We ran MACE-MPA-0 (machine-learned potential) on SrIr$_2$O$_6$ (P$\bar{3}$1m) (ε_[0001] = +1.5%, uniaxial) and found that its average volume per atom is 15 A^3/atom.
Experiment gives WS2 (P63/mmc) a volume of 17.68 Å³/atom (diffraction). We ran MACE-MPA-0+D3(BJ) (machine-learned potential) on 2H-WS$_2$ (P6$_3$/mmc) and found that its average volume per atom is 18 A^3/atom.
When NaZnPbSb (F$\bar{4}$3m) is calculated with LDA, the average volume per atom is 25 A^3/atom.
We ran PET-OMAD-S (machine-learned potential) on Pb$_3$ZnS$_3$Se (R3m) and found that its average volume per atom is 24 A^3/atom.